Computed values

| Crystal | Space group | Theory | Result | experimental value |
|---|---|---|---|---|
| Pb2V2O5(SeO3)2 | P-1 | DFT (LDA) | lattice parameter a 6.696 Å; lattice constant b 7.040 Å; c-axis length 9.629 Å; lattice angle α 96.64 degrees; beta 93.04 degrees; interaxial angle gamma 95.92 degrees | - |
| Na2ZnGe2Se6 | I4/mcm | vdW-DF2 | lattice parameter a 8.085 Å; c-axis length 19.693 Å | a = 7.757, c = 18.734 Å (293 K, diffraction) |
| A15 Nb3Ge | - | optB88-vdW | lattice parameter a 5.157 Å | a = 5.158 Å (A15, neutron irradiated to 2.1e19 n/cm2, disordered, X-ray diffraction) |
| sodium beta-alumina (NaAl11O17) | - | DFT (PBE) | lattice parameter a 5.652 Å; c-axis length 22.790 Å | a = 5.59, c = 22.53 Å (β-alumina, composition Na2O·(8-11)Al2O3) |
| ZnBr2 | I4_1/acd | revPBE+D3 | lattice parameter a 11.099 Å; c-axis length 21.960 Å | a = 11.389, c = 21.773 Å (diffraction) |
| Th3Si2 | P4/mbm | DFT (r2SCAN) | lattice parameter a 7.860 Å; c-axis length 4.168 Å | a = 7.841, c = 4.166 Å (tetragonal) |
| ThMn12-type TiBe12 | - | HSE06+D3 | lattice parameter a 7.169 Å; c-axis length 4.041 Å | a = 7.35, c = 4.19 Å (powder diffraction) |
| KBH4 | P4_2/nmc | r²SCAN+D3 | lattice parameter a 4.627 Å; c-axis length 6.489 Å | a = 4.684, c = 6.571 Å (diffraction) |
| Rb2CuCl4 | Cmce | r²SCAN+D3 | lattice parameter a 15.583 Å; lattice constant b 7.055 Å; c-axis length 7.055 Å | a = 15.54 Å (295 K, neutron powder diffraction, on the paper's own axes) |
| TiOBr | Pmmn | SCAN | lattice parameter a 3.502 Å; lattice constant b 3.764 Å; c-axis length 8.772 Å | a = 3.485 Å (short in-plane axis, on the paper's own axes) |
| CaB6 | Pm-3m | DFT (r2SCAN) | lattice parameter a 4.135 Å | a = 4.145 Å (cubic) |
| Na6Si3OS8 | P21/c | DFT (PBE) | lattice parameter a 6.882 Å; lattice constant b 14.483 Å; c-axis length 17.736 Å; beta 111.46 degrees | - |
| β-Bi2Mo2O9 | - | HSEsol | lattice parameter a 11.770 Å; lattice constant b 10.734 Å; c-axis length 16.680 Å; beta 134.58 degrees | - |
| fluorite-type LuH2 | - | DFT (r2SCAN) | lattice parameter a 5.004 Å | a = 5.036 Å (face-centred cubic (fluorite type), powder, X-ray diffraction refinement) |
| PrH2 | Fm-3m | optB86b-vdW | lattice parameter a 5.530 Å | a = 5.518 Å |
| Cs2MgSn3Se8 | P2_12_12_1 | r²SCAN+D4 | lattice parameter a 7.967 Å; lattice constant b 12.867 Å; c-axis length 18.577 Å | a = 7.905, b = 12.766, c = 18.474 Å (293 K, diffraction, on the paper's own axes) |
| Ca12Al14O33 | I-4 | r²SCAN+rVV10 | lattice parameter a 11.972 Å; c-axis length 11.876 Å | - |
| YGa2 | P6/mmm | DFT (LDA) | lattice parameter a 4.120 Å; c-axis length 3.985 Å | a = 4.2, c = 4.1 Å |
| weissbergite (TlSbS2) | P-1 | r²SCAN+D3 | lattice parameter a 6.163 Å; lattice constant b 6.339 Å; c-axis length 11.776 Å; lattice angle α 101.34 degrees; beta 97.43 degrees; interaxial angle gamma 103.97 degrees | a = 6.123, b = 6.293, c = 11.838 Å (on the paper's own axes) |
| CrB-type ZrPd | - | HSEsol | lattice parameter a 3.296 Å; lattice constant b 10.365 Å; c-axis length 4.315 Å | - |
| hexagonal WC | - | revPBE+D3 | lattice parameter a 2.893 Å; c-axis length 2.827 Å | a = 2.906, c = 2.837 Å (WC type) |
| β1-Ni3Si | - | revTPSS | lattice parameter a 3.454 Å | a = 3.5 Å (L1_2) |
| Ru2Si3 | Pbcn | r²SCAN-L | lattice parameter a 11.136 Å; lattice constant b 8.985 Å; c-axis length 5.563 Å | a = 10.991, b = 8.905, c = 5.495 Å (diffraction, on the paper's own axes) |
| PtAs2 | Pa-3 | r²SCAN0 | lattice parameter a 5.954 Å | a = 5.986 Å (sperrylite, pyrite type) |
| tetragonal Mn2Sb | P4/nmm | r²SCAN+rVV10 | lattice parameter a 4.096 Å; c-axis length 6.541 Å | a = 4.077, c = 6.545 Å (295 K, powder X-ray diffraction) |
| filled skutterudite PrRu4P12 | - | vdW-DF-cx | lattice parameter a 8.054 Å | a = 8.042 Å (filled skutterudite) |
| Li3Al2 | R-3m | revPBE | lattice parameter a 4.493 Å; c-axis length 14.259 Å | a = 4.508, c = 14.259 Å |
| YAB (YAl3(BO3)4) | R32 | r²SCAN+D3 | lattice parameter a 9.271 Å; c-axis length 7.196 Å | a = 9.295 Å |
| Ba3Ho2P4S16 | Pbcn | optB88-vdW | lattice parameter a 19.137 Å; lattice constant b 10.264 Å; c-axis length 12.637 Å | a = 19.088, b = 10.248, c = 12.565 Å (293 K, diffraction, on the paper's own axes) |
| LiYF4 | I41/a | DFT (PBE) | lattice parameter a 5.232 Å; c-axis length 10.822 Å | a = 5.168, c = 10.736 Å (scheelite, single crystal) |
| EuVO4 | I41/amd | optB86b-vdW | lattice parameter a 7.271 Å; c-axis length 6.387 Å | a = 7.237, c = 6.367 Å (zircon) |
| CsCl-type LaAg | Pm-3m | hybrid DFT (HSE06) | lattice parameter a 3.840 Å | a = 3.814 Å (CsCl type, polycrystal, 298 K, X-ray diffraction) |